## AlBiInP (Cm, no. 8)
PET-OMat-S+D3(BJ) (machine-learned potential) results
compression modulus: 51 GPa

## TlAlBr4 (C2/m), sheet, 1 layer
vdW-DF-cx results
directionally averaged hole effective mass (harmonic mean): 0.641 m₀

## BiSSb3Se3Te2, freestanding sheet
HSEsol results
remark: doubtful
E_vac − E_CBM: 4.95 eV

## B1 IK(001) slab, 14.4 Å film
HSE06@PBE results
calculated energy gap: 4.80 eV
experiment: bulk IK (rocksalt, Fm-3m): band gap = 6.3 eV (80 K, direct, Γ15(3/2)-Γ1 interband threshold, optical absorption)

## Cs2ZrCl6 (Fm-3m)
LDA results
calculated energy gap: 3.53 eV
experiment: Cs2ZrCl6 (Fm-3m): optical gap = 4.77 eV (nanostructure, UV-visible absorption onset)

## 2H-CSi(10-10) slab (P63mc, no. 186), 8.0 Å film, hydrogen-capped
PBE results
E_vac − E_CBM: 2.03 eV

## ScS, (110) film, about 11 Å thick
PBEsol results
calculated energy gap: 0.00 eV

## rock-salt OSr(110) slab (Fm-3m, no. 225), 9.0 Å film
PBEsol results
calculated lowest direct band-gap energy E_dir: 1.710 eV
experiment: bulk OSr (NaCl type, Fm-3m): smallest direct gap = 5.79 eV (single crystal, 2 K, direct gap at X point)

## BiLi2NbO6(11-20) slab (R-3, no. 148), 7.8 Å film
PBEsol results
VBM depth below vacuum: 7.04 eV

## In2SSe (P3m1, no. 156), freestanding sheet, 4 layers
PBE+D4 results
remark: doubtful
E_vac − E_CBM: 4.62 eV

## In2N5Sc3 (C2/m, no. 12), neutral N_i, 30-atom cell, from the pure elements
r2SCAN results
remark: doubtful: it includes the strain energy of another functional's geometry
formation enthalpy: 3.72 eV

## Ca3Hg3AsP2 (P-62m)
PET-MAD-S 1.6 (machine-learned potential) results
E_f: -0.66 eV per atom

## AlAsInSb(11-20) slab (P3m1, no. 156), 8.5 Å film
PBE results
VBM depth below vacuum: 4.79 eV

## AgAlSSe (Cc)
PET-OMAD-S+D3(BJ) (machine-learned potential) results
compression modulus: 57 GPa

## Bi3S2SbTe4(010) slab (Cm, no. 8), 4.2 Å film
LDA results
E_vac − E_CBM: 3.82 eV

## BaO12PbSn4Sr2 (P4/mmm, no. 123)
PBEsol results
remark: doubtful
directionally averaged hole effective mass (harmonic mean): 1.089 m₀

## Ag6AsNO8 (P23, no. 195)
SevenNet-0 (machine-learned potential) results
remark: doubtful: the cell and its end members may not have kept one structure
mixing enthalpy with respect to P-43n Ag3AsO4 and P-43n Ag3NO4: 8.392 meV atom⁻¹

## IrLaSi3 (I4mm, no. 107), Al_Si (5-fold site), 16.7% Al
PBE results
unit cell dimension a: 4.332 Å
unit-cell parameter c: 9.948 Å
mean dopant–neighbour distance over the 5 closest atoms: 2.643 Å
volume change per atom: 1.769 %

## Cu7InO4 (P2/m, no. 10)
PBE+U+D3(BJ) results
calculated width of the largest electronic gap close to EF: 0.587 eV
calculated HOMO-LUMO energy gap ΔEHL: 0.587 eV

## LiMgPdSn-type CoFeRuSi(110) slab, 6.0 Å film
LDA results
net magnetic moment μ: 0.95 Bohr magnetons per atom

## AlHSiSr (P3m1, no. 156)
r2SCAN results
unit cell dimension a: 4.217 Å
unit-cell parameter c: 4.971 Å
D_calc: 3.116 g/cm^3
nearest-neighbor distance averaged over all atoms: 2.112 Å
average distance from Al to the nearest atom: 1.736 Å
experiment: a = 4.214, c = 4.952 Å (powder)

## Bi3SbSe3Te3, sheet
PBEsol results
directionally averaged hole effective mass (harmonic mean): 0.443 m₀

## MoS2Se2W (Pm, no. 6)
rVV10 results
E_f: -0.73 eV per atom

## CdMgTe4Zn2(010) slab (Cm, no. 8), 6.6 Å film
PBE0@PBE results
VBM depth below vacuum: 6.17 eV

## C2NbTa(010) slab (R-3m, no. 166), 7.9 Å film
PET-OMat-S (machine-learned potential) results
γ_surf: 2.84 J m-2

## MgZnCd2F8 (Immm)
PBEsol results
mixing enthalpy with respect to Cmmm MgCdF4 and Cmmm ZnCdF4: 0.131 meV atom⁻¹

## InLiO (P4/mmm, no. 123), neutral In_Li, 24-atom cell, from the pure elements
SevenNet-l3i5 (machine-learned potential) results
formation enthalpy: 1.32 eV

## L10 PtFe (P4/mmm)
BLYP results
remark: not the ground state
electronic density of states near the Fermi level (within about 0.4 eV): 1.046 states/eV per atom
max. atomic spin moment ms: 2.910 Bohr magnetons
experiment: ordered moment = 2.8 μB (for Fe, by neutron diffraction, on a bulk sample)

## Al4CuGaO8 (F-43m, no. 216), neutral V_O (next to 3 Al and 1 Cu), 28-atom cell, from the pure elements
vdW-DF-cx results
remark: doubtful: it includes the strain energy of another functional's geometry
formation enthalpy: 4.64 eV

## CHf2N (R-3m, no. 166)
PBE results
electronic density of states near the Fermi level (within about 0.4 eV): 0.210 states/eV per atom

## W4GeSi7 (Amm2), neutral H interstitial, 36-atom cell, from the pure elements
rSCAN results
remark: doubtful: it includes the strain energy of another functional's geometry
formation enthalpy: 1.50 eV

## As2Cu2Sr(100) slab (I4/mmm, no. 139), 4.1 Å film
r2SCAN results
electronic density of states near the Fermi level (within about 0.2 eV): 0.435 states/eV per atom